Computed values

Task: estimate the DFT (PBE) result for m-HfO2 (biaxial ε_∥ = -1%, (100) plane).
Answer: electron band mass 1.52 m_e

Q: What does PBE+D3(BJ) give for hexagonal InN (biaxial ε_∥ = +1.5%, (0001) plane)?
A: The cell volume per atom is 16.5 Å^3/atom.
As measured, unstrained InN (P63mc) has a volume of 15.39 Å³/atom (diffraction).